First-principles data

[PBE+D3] PbSnO₂ [P4mm], uniaxial strain ∥ [001]: +2% (remark: without LO-TO splitting): highest zone-center phonon frequency = 431 cm-1
[PET-MAD-S 1.6 (machine-learned potential)] HfZrSe₄, ultrathin sheet, biaxial strain ε∥ = +2% (remark: without LO-TO splitting): highest zone-center phonon frequency = 233 cm-1
[CHGNet 0.3.0 (machine-learned potential)] TiO₂ (titanium dioxide) [P4₂/nmc], lattice fixed to that of HfO₂ (remark: without LO-TO splitting): highest zone-center phonon frequency = 555 cm-1; vs measured: unstrained TiO2 (rutile, P42/mnm): highest zone-centre phonon = 826 cm⁻¹ (single crystal, B2g mode)
[SevenNet-l3i5 (machine-learned potential)] CuCd2ZnO4 [P3m1] (remark: without LO-TO splitting): highest zone-center phonon frequency = 517 cm-1
[PBEsol] Sn6O [P-31m] (remark: without LO-TO splitting): highest zone-center phonon frequency = 126 cm-1
[WC] In3Sn [C2/m] (remark: without LO-TO splitting): highest zone-center phonon frequency = 113 cm-1
[r2SCAN] SnPbSe₂ [R-3m], -3.6% biaxial strain parallel to (10-10) (remark: without LO-TO splitting): highest zone-center phonon frequency = 150 cm-1
[PET-OMAD-S (machine-learned potential)] ScHgInC₂ [P-4m2] (remark: without LO-TO splitting): highest zone-center phonon frequency = 430 cm-1
[r2SCAN] Ta₂N (ditantalum nitride) [P-3m1] (remark: without LO-TO splitting): highest zone-center phonon frequency = 556 cm-1
[SevenNet-l3i5 (machine-learned potential)] InAuO [P4/mmm] (remark: doubtful: it relaxed to a cell whose proportions differ from the given one's by over 8%; without LO-TO splitting): highest zone-center phonon frequency = 188 cm-1
[PBEsol] diamond (carbon), 6 GPa (remark: without LO-TO splitting): highest zone-center phonon frequency = 1321 cm-1; vs measured: C (diamond, Fd-3m) at ambient pressure: highest zone-centre phonon = 1332 cm⁻¹ (single crystal, T2g, Raman)
[SevenNet-0+D3(BJ) (machine-learned potential)] Mg₂Cd₂Se₃Te [P3m1], +3.6% biaxial strain parallel to (0001) (remark: without LO-TO splitting): highest zone-center phonon frequency = 279 cm-1
[PBE] Li₂PdCd [Fm-3m] (remark: without LO-TO splitting): highest zone-center phonon frequency = 387 cm-1
[PET-OMat-S (machine-learned potential)] Y₂Sc₂AlN₅ [Cm] (remark: without LO-TO splitting): highest zone-center phonon frequency = 591 cm-1
[MACE-MPA-0 (machine-learned potential)] Ti7Ag3Al4 [P4mm] (remark: without LO-TO splitting): highest zone-center phonon frequency = 317 cm-1
[PBEsol] ZnTe [P6422], +2.25% biaxial strain in the (0001) plane, other dimensions held (remark: without LO-TO splitting): highest zone-center phonon frequency = 186 cm-1; vs measured: unstrained ZnTe (F-43m): highest zone-centre phonon = 176.8 cm⁻¹ (inelastic neutron scattering at room temperature)
[LDA] Al₃InGaN₅ [R3m] (remark: without LO-TO splitting): highest zone-center phonon frequency = 773 cm-1
[PBEsol] InAlPSb [P3m1], +1.5% biaxial strain parallel to (11-20) (remark: without LO-TO splitting): highest zone-center phonon frequency = 391 cm-1
[LDA] MgCdS₂ [P3m1] (remark: without LO-TO splitting): highest zone-center phonon frequency = 342 cm-1
[SevenNet-0 (machine-learned potential)] CdSrNF [R3m] (remark: doubtful: it relaxed to a cell whose proportions differ from the given one's by over 8%; without LO-TO splitting): highest zone-center phonon frequency = 351 cm-1
[PBE] MgAl₂O₄ (magnesium aluminate) [Imma], +2.4% biaxial strain parallel to (010) (remark: without LO-TO splitting): highest zone-center phonon frequency = 711 cm-1; vs measured: unstrained MgAl2O4 (cubic spinel, Fd-3m): highest zone-centre phonon = 768 cm⁻¹ (single crystal, confocal Raman)
[MACE-MPA-0 (machine-learned potential)] Nb₂TiVSi₄ [Pmm2] (remark: doubtful: it relaxed to a cell whose proportions differ from the given one's by over 8%; without LO-TO splitting): highest zone-center phonon frequency = 370 cm-1
[PET-OMat-S (machine-learned potential)] CrMnO3 [R3] (remark: without LO-TO splitting): highest zone-center phonon frequency = 598 cm-1
[SevenNet-l3i5 (machine-learned potential)] B2 TiRu [Pm-3m], -0.8% biaxial strain parallel to (110) (remark: without LO-TO splitting): highest zone-center phonon frequency = 168 cm-1